Calculated properties

We ran mBJ on Na2BiSbO4 (space group C2) and found that its calculated widest gap near the Fermi level is 1.937 eV and its calculated gap between filled and empty levels is 1.937 eV.

We ran HSE03 on a two-dimensional crystal of ZrTi2Sn2Se10 and found that its calculated widest gap near the Fermi level is 0.725 eV and its calculated gap between filled and empty levels is 0.725 eV.

When Ti_Bi in eulytine (Bi4Si3O12) (substitution level 1/8) is calculated with r²SCAN (remark: doubtful), the calculated widest gap near the Fermi level is 2.369 eV. In experiments on undoped Bi4Si3O12 (I-43d), the optical gap is 4.35 eV (single crystal, transmission cut-off wavelength).

We ran r²SCAN+rVV10 on Ag_Cd in CsMg2Cd2As3 (space group Pmmm) (substitution level 1/8) and found that its calculated widest gap near the Fermi level is 1.049 eV and its calculated gap between filled and empty levels is 0.000 eV.

We ran optB88-vdW on Sr_Cs in Cs2PdH2 (space group I4/mmm) (substitution level 1/10) and found that its calculated widest gap near the Fermi level is 1.283 eV and its calculated gap between filled and empty levels is 0.000 eV.

We ran HSE on In substituting for Sn in MgCu2SnTe4 (space group I-42m) (1 in 4) and found that its calculated widest gap near the Fermi level is 0.801 eV and its calculated gap between filled and empty levels is 0.000 eV.

We ran r²SCANh on Cs3PS3 (space group R3m) and found that its calculated widest gap near the Fermi level is 3.381 eV and its calculated gap between filled and empty levels is 3.381 eV.

We ran GGA-PBEsol on Se_Pb in tetragonal PbTiO3 (substitution level 1/6) and found that its calculated widest gap near the Fermi level is 0.949 eV and its calculated gap between filled and empty levels is 0.525 eV.

We ran HISS on MgVO2 (space group C2/m) and found that its calculated widest gap near the Fermi level is 4.324 eV, its calculated gap between filled and empty levels is 4.324 eV and its largest spin moment on one atom is 2.401 μB.

We ran B3LYP+SOC on neutral Se_i in HgZnSe2 (space group Pmn2_1) (32-site supercell) and found that its calculated widest gap near the Fermi level is 1.024 eV and its calculated gap between filled and empty levels is 1.024 eV.

When Nb_Ta (site 1 of 2) in K2NaTa3O9 (space group P-3m1) (substitution level 1/6) is calculated with DD-RSH-CAM (remark: doubtful: the cells may differ in a second way, such as a distortion that only some of them made, so their differences needn't come from the stated change), the calculated widest gap near the Fermi level is 4.540 eV and the calculated gap between filled and empty levels is 4.540 eV.

We ran r²SCAN+rVV10 on Fe substituting for Ni in 2H-BaNiO3 (space group P63/mmc) (1 in 6) (remark: doubtful: the run may have ended in a false, metastable or unconverged electronic or spin state) and found that its calculated widest gap near the Fermi level is 1.166 eV and its calculated gap between filled and empty levels is 0.000 eV.

We ran HSE on Lu_Cd in rhombohedral CdSnO3 (substitution level 1/8) and found that its calculated widest gap near the Fermi level is 2.702 eV and its calculated gap between filled and empty levels is 0.000 eV. In experiments on undoped CdSnO3 (ilmenite, R-3), the band gap is 3.07 eV.

When Pb_Lu (7-fold site) in Lu3TaO7 (space group C222_1) (substitution level 1/12) is calculated with HSE, the calculated widest gap near the Fermi level is 2.338 eV, the calculated gap between filled and empty levels is 1.196 eV, the net spin moment of the cell is 1 μB and the largest spin moment on one atom is 0.226 μB.

We ran HSE on α-Li2IrO3 and found that its calculated widest gap near the Fermi level is 1.923 eV and its calculated gap between filled and empty levels is 1.477 eV. In experiments on Li2IrO3 (C2/m), the band gap is 0.34 eV (optical conductivity onset).

When O substituting for N in Ga4NAs2Sb (space group I-42m) (1 in 4) is calculated with r²SCAN, the calculated widest gap near the Fermi level is 0.370 eV and the calculated gap between filled and empty levels is 0.000 eV.

We ran LDA on N_C (site 2 of 5) in SnSi4C5 (space group Cm) (substitution level 1/15) and found that its calculated widest gap near the Fermi level is 0.876 eV and its calculated gap between filled and empty levels is 0.000 eV.

We ran evGW0@PBEsol on neutral Ge_Pb in PbGe2Br6 (space group R-3m) (36-site supercell) (remark: doubtful: the cells may differ in a second way, such as a distortion that only some of them made, so their differences needn't come from the stated change) and found that its calculated widest gap near the Fermi level is 3.223 eV and its calculated gap between filled and empty levels is 3.223 eV.

When Ga_Si (site 1 of 2) in SnSi3C2Ge2 (space group C2) (substitution level 1/18) is calculated with HSE, the calculated widest gap near the Fermi level is 0.688 eV and the calculated gap between filled and empty levels is 0.000 eV.

When N_O (1-fold site) in AgCrO3F (space group C2/m) (doped with 8.33% nitrogen) is calculated with DD-RSH-CAM (remark: doubtful), the calculated widest gap near the Fermi level is 2.832 eV, the calculated gap between filled and empty levels is 2.832 eV, the net spin moment of the cell is 1 μB and the largest spin moment on one atom is 1.650 μB.

We ran evGW@r²SCAN on Na3LiI4 (space group Cmmm) and found that its calculated widest gap near the Fermi level is 6.382 eV and its calculated gap between filled and empty levels is 6.382 eV.

We ran WC on neutral Ti_Ca in Ca6TiO8 (space group Fm-3m) (30-site supercell) and found that its calculated widest gap near the Fermi level is 2.753 eV and its calculated gap between filled and empty levels is 0.000 eV.

When neutral Ni_i in Fr2KNiF6 (space group I4/mmm) (30-site supercell) is calculated with HSE (remark: doubtful), the calculated widest gap near the Fermi level is 1.593 eV.

We ran DD-r²SCANH on Cs2AgNbSe4 (space group C2/c) and found that its calculated widest gap near the Fermi level is 3.530 eV and its calculated gap between filled and empty levels is 3.530 eV.